r²SCAN+U gives MnO6PdTe in P312, No. 149 an enthalpy of formation of -1.2 eV per atom.

DFT-r2SCAN predicts that F25Li2Mg22N7 in P4/mmm, No. 123 has an enthalpy of formation of -2.9 eV per atom.

DFT-PBEsol gives AlCa4Si3 in Imm2, No. 44 a theoretical density of 2.33 g cm⁻³, a decomposition energy (negative if stable) of 22 meV per atom and a N(EF) of 0.39 per eV per atom.

DFT-r2SCAN gives GeIn2Ni2(01-12) in P-3m1, No. 164 (without spin polarization) a specific surface energy of 0.7 J m⁻².

DFT-r2SCAN predicts that Hf2Os2Rh5Sb5Ta4Te2 in C2, No. 5 has an average volume per atom of 21 Å^3/atom.

r²SCAN+rVV10 gives Ag2CsO4V in I-42m, No. 121 a conduction-band density of states effective mass of 1.48 mₑ, a m*_DOS,h of 1.56 mₑ, a smallest splitting between the lowest and next conduction bands near the conduction band minimum of 1.00 eV, a minimum directional electron effective mass of 0.83 mₑ, a m*e along the heaviest axis of 1.06 mₑ and an energy separation between the CBM and the opposite-spin conduction band edge of 0.00 eV.

DFT-r2SCAN predicts that Be3Ir4Zn2 in I4/mmm, No. 139 has a calculated E_gap of 0.0 eV.

r²SCAN+rVV10 predicts that Ag2GeSe4Zn in I-42m, No. 121 has an incompressibility of 59 GPa.

an estimate of Ce³⁺'s light (r²SCAN+U ΔSCF and a learned potential's force constants, scaled to measurement) predicts that CLu2N6Si4 in P2_1/c, No. 14 has an estimated Ce³⁺ 5d→4f emission energy of 2.29 eV.

DFT-HSE06 predicts that Hf15WO32 in P1 has a calculated E_gap of 2.7 eV.

DFT-r2SCAN gives Al6GeMgP8 in Pmn2_1, No. 31 an incompressibility of 85 GPa.

r²SCAN+U predicts that Ca11Co8Ge12O48Pd in C2, No. 5 has a rigidity modulus of 67 GPa and a Young modulus of 174 GPa.

DFT-r2SCAN predicts that CSi3W2Zr3 in P6_3/mcm, No. 193 has a theoretical density of 8.92 g cm⁻³, a decomposition energy (negative if stable) of 4 meV per atom, a cohesive energy per atom of 6.80 eV per atom and a N(EF) of 0.50 per eV per atom.

r²SCAN+U gives La2Mo2O9 in Cmc2_1, No. 36 an average volume per atom of 14 Å^3/atom.

r²SCAN+rVV10 gives KN3O2Sc4 in R-3m, No. 166 a rigidity modulus of 111 GPa and a Young modulus of 272 GPa.

r²SCAN+rVV10 gives the (001) surface of LaBr2Cl in P21/m a specific surface energy of 0.2 J m⁻².